Crystal, Symmetry, Theory, Cell volume per atom [Å³ per atom], lab value
niobium diantimonide (NbSb2), "C2/m, #12", PET-OMAD-S (machine-learned potential), 22.2, volume = 22.35 Å³/atom (diffraction)